TaW3Se5Te3 (P3m1); TM (remark: doubtful: it includes the strain energy of another functional's geometry); formation energy from the elements: -0.25 eV per atom
SiC (R-3m); r²SCAN; V/N: 10.9 Å^3/atom; vs lab value: SiC (R3m): volume 10.33 Å³/atom (diffraction)
AgBiTe2 (R-3m), initial structure: P-3m1; MS0 (remark: doubtful); total energy with respect to the R-3m structure: -5.70 meV/atom
Ti4Ir3 (R-3); PET-OMat-S (machine-learned potential); G_Hill: 30.11 GPa; isotropic Young's modulus in the Voigt–Reuss–Hill (VRH) scheme: 85.85 GPa; elastic constant C11: 281.4 GPa; elastic constant C12: 160.6 GPa; elastic constant C13: 134.5 GPa; elastic constant C33: 313.1 GPa
ScPtCuIn (F-43m); LDA; density of states within about 0.2 eV of the Fermi energy: 0.517 states/eV per atom; Fermi velocity averaged over the Fermi surface: 5.581 10⁵ m/s
HfTi4N5 (I4/mmm); r²SCAN; cell length a: 3.045 Å; lattice parameter c: 21.56 Å; mass density: 7.309 g/cc; mean nearest-neighbor separation: 2.100 Å; shortest bond length from Ti to its first coordination sphere: 2.065 Å; distance from titanium to the furthest atom in its first coordination sphere: 2.279 Å
SnZnSe2 (P4/mmm); GGA-PBEsol; formation energy from the elements: -0.35 eV per atom
Sc2PdAg (Fm-3m); WC; bulk modulus K: 113 GPa
B11 TiAg (P4/nmm), uniaxial strain ε = +0.8% along [110]; PET-OMAD-S (machine-learned potential); strain energy: 0.071 meV/atom; uniaxial stress (+ tensile, − compressive): 0.163 GPa
CuTaVO6 (P1); TASK (remark: not the ground state); largest atomic spin magnetic moment: 0.663 Bohr magnetons
Cd5Hg2Te7 (R3m); GGA-PBEsol; V/N: 34.3 Å^3/atom
CdSc2SiO6 (R3); r²SCAN (remark: doubtful: the result may have an error that comes from the set-up or the analysis); avg. 1NN shell distance (Sc site): 2.130 Å
V5CrFe4 (P4/mmm); rVV10; M_orb for the most magnetic atomic species: 0.016 Bohr magnetons; Voigt-Reuss-Hill Poisson ratio ν_VRH: 0.342; polycrystalline longitudinal sound velocity: 6.597 km/s; polycrystalline transverse sound velocity: 3.229 km/s; Debye temperature ΘD from the average sound velocity: 470.2 K
cubic Heusler Mn3Ga, under 3 GPa pressure; SevenNet-l3i5 (machine-learned potential); V/N: 11.6 Å^3/atom
TaAgZn6 (P4/mmm); PET-MAD-S 1.6 (machine-learned potential); V/N: 14.9 Å^3/atom
SrGeSb2O8 (C2/m); GGA-PBEsol; calculated energy gap: 1.56 eV